* C$_3$Si$_2$ (R3m), +1.5% biaxial strain in the (0001) plane, other dimensions held: r²SCAN mean electron effective mass 0.42 electron masses
* InAl5N6 (P3m1), on the lattice of InGa5N6: GGA-PBEsol mean electron effective mass 0.29 electron masses
* Pb$_2$P$_2$O$_7$ (P2$_1$/c), +4.5% biaxial strain in the (001) plane, other dimensions held: GGA-PBEsol (remark: doubtful) mean electron effective mass 1.06 electron masses
* K$_5$PS$_4$Cl$_2$ (Amm2): revPBE mean electron effective mass 0.59 electron masses
* HgInGaTe$_4$ (I$\bar{4}$): GGA-PBE mean electron effective mass 0.08 electron masses
* Ba$_3$O$_2$Se (I4/mmm): GGA-PBEsol mean electron effective mass 0.38 electron masses
* In2Te5 (I4/m): AM05 mean electron effective mass 0.29 electron masses
* ordered WS$_{0.5}$Se$_{1.5}$ (Pmn2$_1$), -0.75% biaxial strain in the (001) plane: PBE+D3(BJ) (remark: doubtful) mean electron effective mass 0.44 electron masses
* tetragonal Sr$_2$MgWO$_6$, -2% biaxial strain in the (001) plane: r²SCAN mean electron effective mass 1.27 electron masses
* cubic SrTiO$_3$ (Pm$\bar{3}$m): DFT-LDA mean electron effective mass 0.54 electron masses [expt.: electron mass = 1.5 mₑ (a cyclotron mass, at a low temperature, by quantum oscillations, on electron-doped single crystals)]
* ordered SnS$_{1.5}$Se$_{0.5}$ (Cm), at 3 GPa: PBE+D3(BJ) (remark: doubtful) mean electron effective mass 0.27 electron masses
* Al$_2$NP (P$\bar{6}$m2): RPBE mean electron effective mass 0.17 electron masses
* ordered Mg$_{0.5}$Zn$_{0.5}$Cl$_2$ (P$\bar{4}$m2), +2% uniaxial strain along [110], other dimensions held: r²SCAN+D3(BJ) mean electron effective mass 0.46 electron masses
* CoSbS (P2$_1$3), -2.4% biaxial strain in the (001) plane: PW91 mean electron effective mass 4.16 electron masses
* Hf$_3$GeO$_8$ (P$\bar{4}$3m), -1% biaxial strain in the (111) plane: GGA-PBE mean electron effective mass 1.42 electron masses
* SnO$_2$ (P6$_2$22), at 4 GPa: GGA-PBEsol mean electron effective mass 0.37 electron masses [expt.: SnO2 (P42/mnm) at ambient pressure: electron mass = 0.3 m_e (density-of-states)]
* CaCd$_2$P$_2$ (P$\bar{3}$m1), -1% biaxial strain in the (0001) plane: PBE+D3 mean electron effective mass 0.11 electron masses
* As$_4$Se$_4$BrClI$_2$, two-dimensional crystal, +0.75% uniaxial strain along a shortest lattice vector: GGA-PBE (remark: doubtful: the k-points may have missed a band edge, or a crossing of bands) mean electron effective mass 0.43 electron masses
* CrMoO6, sheet: LDA+U mean electron effective mass 0.81 electron masses
* 2H delafossite AgInO$_2$: DFT-LDA (remark: doubtful: the differences between the cells may be largely numerical noise or rounding) mean electron effective mass 0.30 electron masses
* KInP$_2$S$_7$ (C2): r²SCAN mean electron effective mass 1.29 electron masses
* HfSnS$_4$ (P3m1): LDA (VWN) mean electron effective mass 0.55 electron masses
* InGaAlP3 (P3m1), +3.6% shear strain between [1-100] and [0001]: GGA-PBE mean electron effective mass 0.11 electron masses
* MgLaYO4 (I4mm): GGA-PBE mean electron effective mass 0.56 electron masses